Simulation summary

1. Bi4GeSnTe8 [C2/m], -0.75% biaxial strain in the (001) plane: MACE-MPA-0 (machine-learned potential) volume 33 Å³ per atom
2. Al3Cu2Ir [Cmmm]: GGA-PBEsol volume 13 Å³ per atom
3. In5N2As3 [R3m]: GGA-PBEsol volume 23 Å³ per atom
4. GeNi2Si [P21/m], +1.6% biaxial strain in the (100) plane: GGA-PBEsol volume 13 Å³ per atom
5. STeZn2 [Cm]: GGA-PBEsol volume 23 Å³ per atom
6. bcc Ta: GGA-PBEsol volume 18 Å³ per atom [measured: volume = 18.06 Å³/atom (diffraction)]
7. CdFeIrPb [P4mm]: SevenNet-l3i5 (machine-learned potential) volume 18 Å³ per atom
8. As2FeV [P-3m1]: GGA-PBEsol volume 14 Å³ per atom
9. h-MgO, -2.4% biaxial strain in the (11-20) plane: rigid-ion Morse (force field) volume 11 Å³ per atom [measured: unstrained MgO (Fm-3m): volume = 9.35 Å³/atom (300 K, diffraction)]
10. HfN4NbTi2 [P2/m]: GGA-PBEsol volume 10 Å³ per atom
11. N2Pd [I41/amd]: GGA-PBE volume 13 Å³ per atom
12. INbP [P-6m2]: rev-vdW-DF2 volume 25 Å³ per atom
13. GeO8SiTi2 [Immm], +1% biaxial strain in the (001) plane: PET-MAD-S 1.6 (machine-learned potential) volume 10 Å³ per atom
14. A15 V3Si [Pm-3n]: r²SCAN volume 13 Å³ per atom [measured: volume = 13.24 Å³/atom (diffraction)]
15. CGeSi10 [Cm]: PET-MAD-S 1.6 (machine-learned potential) volume 19 Å³ per atom
16. fcc Sb: GGA-PBE volume 27 Å³ per atom [measured: volume = 24.49 Å³/atom (diffraction)]
17. O2PbZn [P4mm], at 3 GPa: SevenNet-0 (machine-learned potential) volume 16 Å³ per atom
18. Hf2SnO6 [I4/mmm], at 4 GPa: CHGNet 0.3.0 (machine-learned potential) volume 11 Å³ per atom
19. zinc-blende ZnS [F-43m], -1% biaxial strain in the (001) plane: GGA-PBE volume 20 Å³ per atom [measured: unstrained ZnS (F-43m): volume = 20.51 Å³/atom (diffraction)]
20. HgS2Zn [P3m1], +1% biaxial strain in the (11-20) plane: Stillinger-Weber (force field) volume 23 Å³ per atom
21. LiOTeY [P3m1]: r²SCAN volume 21 Å³ per atom
22. Cd2SSe [Cm]: r²SCAN volume 27 Å³ per atom
23. CoAgGa [P3m1], spins alternating (0001) planes: GGA-PBE volume 15 Å³ per atom
24. Ba2HfO6Pb [P4/mmm]: MACE-MPA-0 (machine-learned potential) volume 16 Å³ per atom